First-principles data

- post-perovskite MgSiO<sub>3</sub>, palladium substituting for magnesium, 1 of 12 replaced: HSE06 unit-cell parameter a 2.684 Å, lattice constant b 9.175 Å, lattice parameter c 6.677 Å, doped-site bond distance d<sub>avg</sub>, averaged over the 8 nearest neighbours 2.285 Å, change in cell volume per atom 1.623 %
- TiRuCoGe (F-43m): r²SCAN N(E) within ~0.2 eV of E<sub>F</sub> 0.356 states/eV per atom, average band velocity magnitude at E<sub>F</sub> 3.448 10⁵ m/s, DOS spin polarization near E<sub>F</sub> 98.34 %, largest atomic spin magnetic moment 1.104 μ_B
- Li3Ba2NbN4 (C2/c), (001) surface, 4.8 Å film: HISS+SOC E<sub>vac</sub> − E<sub>VBM</sub> 3.03 eV
- LuIrSn (P-62m): HSE06 N(E) within ~0.2 eV of E<sub>F</sub> 0.454 states/eV per atom
- (001) CeRu4Sn6 surface (I-42m), d_slab = 14.6 Å: HISS vacuum work function 4.88 eV
- Ir<sub>8</sub>Rh<sub>2</sub>Co (C2/m), (001) face, 11.6 Å thick film: HSE06 net magnetization 0.49 μB/atom
- LuPtSn (P31m), neutral Lu vacancy, 27-atom cell: r2SCAN+D3(BJ)-ATM+SOC N(E) within ~0.4 eV of E<sub>F</sub> 0.417 states/eV per atom
- MoP<sub>2</sub> (Cmc2<sub>1</sub>), indium substituting for molybdenum, x_In = 12.5%: r2SCAN+D3(BJ) N(E) within ~0.4 eV of E<sub>F</sub> 0.238 states/eV per atom
- MnFeNi2 (R3m), (11-20) surface, 3.7 Å film: MEAM (force field) E<sub>surf</sub> 1.93 J/m^2
- Zr3Nb2N5 (C2/m), (100) surface, 13.8 Å film: WC N(E) within ~0.2 eV of E<sub>F</sub> 0.441 states/eV per atom
- ZrCoSi (P4/nmm), As substituting for Si, 1 in 8: LDA N(E) within ~0.4 eV of E<sub>F</sub> 0.716 states/eV per atom
- Ta<sub>2</sub>NbSe<sub>6</sub>H<sub>3</sub> (Cm): LDA (remark: doubtful) effective mass of electrons 0.52 m_e
- ZrSe<sub>2</sub> (R-3m), atomically thin sheet, 2L: r2SCAN+D3(BJ) E<sub>vac</sub> − E<sub>VBM</sub> 5.95 eV; vs experimental value: ZrSe2 (P-3m1): ionisation energy = 6.12 eV (single crystal, (001) face, photoemission)
- Sr<sub>3</sub>V<sub>2</sub>O<sub>8</sub> (R-3m), sodium substituting for vanadium, 1 of 4 replaced: r2SCAN+rVV10 (remark: doubtful: the cell's symmetry or starting geometry may have kept it from a lower structure) ΔE<sub>sub</sub> 12.95 eV
- Cd<sub>2</sub>Al<sub>3</sub>InO<sub>8</sub> (R-3m): PBEsol E<sub>f</sub> -2.24 eV per atom
- BaAg<sub>5</sub>Ga<sub>2</sub> (Immm), (010) face, 7.5 Å thick film: PBEsol (remark: doubtful) N(E) within ~0.2 eV of E<sub>F</sub> 0.486 states/eV per atom
- K<sub>2</sub>Na<sub>2</sub>HgAs<sub>2</sub> (R-3m), (11-20) face, 10.6 Å thick film: BLYP CBM depth below vacuum 1.76 eV
- K2HgSiTe4 (I-42m), Al substituting for Hg, 1 in 4: r²SCAN unit-cell parameter a 8.623 Å, lattice parameter c 7.167 Å, doped-site bond distance d<sub>avg</sub>, averaged over the 4 nearest neighbours 2.657 Å, change in cell volume per atom -1.311 %
- ilmenite-type ZnTiO3 (R-3), Ru substituting for Zn, 1 in 8: DD-r2SCANH calculated widest DOS gap near the Fermi level E<sub>F</sub> 2.891 eV, calculated HOMO-LUMO energy gap ΔE<sub>HL</sub> 2.891 eV; vs experimental value: undoped ZnTiO3 (R-3): band gap = 3.1 eV
- MnFe3N4 (I-42m): TASK N(E) within ~0.4 eV of E<sub>F</sub> 0.711 states/eV per atom
- BaFeO3 (Pm-3m), Co substituting for Fe, 25% Co: r²SCAN N(E) within ~0.4 eV of E<sub>F</sub> 0.302 states/eV per atom, DOS spin polarization near E<sub>F</sub> -39.18 %, net spin magnetic moment per cell 14.51 μ_B, largest atomic spin magnetic moment 3.165 μ_B
- Bi2Te3-type In2Te3 (R-3m), Ge substituting for Te (6-fold site), 1 in 21: r2SCAN+D3(BJ) unit-cell parameter a 4.275 Å, lattice parameter c 28.59 Å, doped-site bond distance d<sub>avg</sub>, averaged over the 6 nearest neighbours 2.983 Å, change in cell volume per atom -2.203 %
- SnGe11 (Pm), neutral Ge vacancy (site 4 of 11), 24-atom cell: HSE06 (remark: doubtful: a label or description may not fit the structure that was computed) N(E) within ~0.4 eV of E<sub>F</sub> 0.127 states/eV per atom
- AlB2-type ScB2 (P6/mmm): LDA N(E) within ~0.2 eV of E<sub>F</sub> 0.318 states/eV per atom, average band velocity magnitude at E<sub>F</sub> 5.901 10⁵ m/s
- Ir<sub>2</sub>Te<sub>3</sub> (Pbcn): PBEsol E<sub>f</sub> -0.15 eV per atom
- ilmenite-type NiTiO<sub>3</sub>, (11-20) face, 10.0 Å thick film: PBEsol (remark: not the ground state) E<sub>vac</sub> − E<sub>VBM</sub> 5.86 eV
- MoSi<sub>2</sub>C<sub>3</sub> (P6<sub>3</sub>mc), neutral carbon vacancy (next to 4 Si), 48-atom simulation cell, with respect to the elemental phases: PBEsol formation energy 1.98 eV
- TiPd<sub>3</sub>Zn<sub>2</sub> (P4/mmm), (101) face, 11.0 Å thick film: r²SCAN mean distance to the closest neighbouring atom 2.602 Å, extent of the slab's atomic coordinates along the surface normal 10.12 Å, minimum nearest-neighbour distance 2.549 Å
- CoNi<sub>2</sub>Al<sub>4</sub> (C2/m): r²SCAN E<sub>f</sub> -0.50 eV per atom
- SrLaPSe (R3m), neutral antisite lanthanum on the strontium sublattice, 28-atom host supercell: HSE06 calculated widest DOS gap near the Fermi level E<sub>F</sub> 1.420 eV, calculated HOMO-LUMO energy gap ΔE<sub>HL</sub> 0.000 eV
- NbPtSi (Pnma), (001) face, 14.7 Å thick film: r²SCAN E<sub>surf</sub> 2.32 J/m^2
- GdPt<sub>2</sub>Ge<sub>2</sub> (P4/nmm): r²SCAN bulk modulus B 144 GPa